r²SCAN+U predicts that HgFe12O13Cl12 (Pm) has a volume of 23 Å³/atom.
DFT (r2SCAN) predicts that Ho1 Ir2 Si2 (#129) has a formation energy of -1.2 eV/atom.
DFT (r2SCAN) predicts that Si: silicon with 2 Al and 1 P added, and 4 Si removed, in charge state −2, structure df11d9 has an energy from the start of -0.17 eV.
DFT (r2SCAN) gives Mo1 O4 Rb2 (#12) a density of 3.88 g/cm³, an energy above competing phases of -152 meV/atom and a cohesive energy of 4.92 eV/atom. Experimentally, Mo1 O4 Rb2 (C2/m) has a density of 3.85 g/cm³.
r²SCAN+rVV10 predicts that Os2TlP2 (I4/mmm) has a density of 10.58 g/cm³, an energy above competing phases of 285 meV/atom, a cohesive energy of 5.41 eV/atom and a states at Fermi level of 0.50 per eV per atom.
VASP (PBEsol with hybrid band edges) gives CuAlS2:Be ([Be] = 10^18 cm⁻³, growth temperature 450 °C, anion share 1, Cu share 0.75) a log10 of the holes per cm³ of 11.53, a log10 of the compensating charge per cm³ of 17.85 and a supersaturation of -0.0972 eV.
DFT (r2SCAN) gives Ba1 Li2 O2 (#140) a net magnetic moment of 0.0 μB/atom.
the study of a defect in HSE06 (on r²SCAN+rVV10's structures) gives H at an interstitial site in Ag1 Lu1 Te2 (#113) a defect's donor level by HSE06, below the conduction-band bottom of 0.74 eV, a defect's acceptor level by HSE06, above the valence-band top of 0.68 eV and a defect's deepest level by HSE06, from the nearer band edge of 0.68 eV.
DFT-PBE gives P1 Pt6 Sb2 (#139) a density of 15.06 g/cm³, an energy above competing phases of 54 meV/atom, a cohesive energy of 4.97 eV/atom and a states at Fermi level of 0.53 per eV per atom.
DFT (r2SCAN) predicts that H at an interstitial site in B2 La1 Rh3 (#191) has a binding energy of one added H atom of -0.55 eV, a volume that one added H atom takes up of 3.6 Å³ and a change of the cell's net moment with one H atom added of 0.00 μB.
DFT (r2SCAN) predicts that the (103) surface of RaNiSi (Pnma) (no spin) has a work function of 3.0 eV.
r²SCAN+rVV10 gives the (001) surface of O5 Si1 W1 (#85) a surface energy of 0.5 J/m2.
Our DFT code (r²SCAN) gives the cation-first InP/In2PAs interface with In2PAs under +0% strain (remark: positive if it keeps its carrier in the second material) a valence band offset of 0.0961 eV and a conduction band offset of 0.290 eV.
r²SCAN+rVV10 gives the (100) surface of Ca2 Cd1 Pd2 (#127) (another cut) a work function of 3.5 eV.
DFT (r2SCAN) predicts that Ge1 Li1 Ru1 (#166) has a formation energy of -0.1 eV/atom.
DFT (r2SCAN) predicts that F6 K2 Zr1 (#31) has a volume of 17 Å³/atom. In experiments on F6 K2 Zr1 (Cmcm), the volume is 14.46 Å³/atom (diffraction).
DFT-PBE predicts that the (10-1) surface of N4 Na1 Ta2 Y1 (#10) has a surface energy of 0.9 J/m2.
HSE (25% exact exchange in Si, 33% in Ge) gives Si with 30% Ge, doped with 10^19.6 cm⁻³ Ga and 10^16 cm⁻³ P, grown at 900 °C with 10^0 bar of hydrogen, annealed at 625 °C an acceptor level of 0.0389 eV.
DFT (r2SCAN) predicts that Al2 Ba1 Sn2 (#139) has a formation energy of -0.3 eV/atom.
r²SCAN+rVV10 predicts that Er1 K1 Te2 (#166) has a volume of 34 Å³/atom. Experiment gives it a volume of 34.06 Å³/atom (diffraction).
r²SCAN+rVV10 predicts that MgCd3Cl8 (R-3m) has a theoretical band gap of 4.3 eV.
DFT (r2SCAN) predicts that the (112) surface of Ca1 Ru1 Si3 (#107) has a surface energy of 1.2 J/m2.
DFT (r2SCAN) predicts that N2 Pr1 Zr1 (#166) has a shear modulus of 129 GPa and a Young's modulus of 318 GPa.
DFT-PBE predicts that the H3CO–Si(CH2)–O–Si(O)(O)–F dimer under +2% strain has a strain and crowding energy of 1.13 eV per dimer and an ionisation energy of 4.27 eV.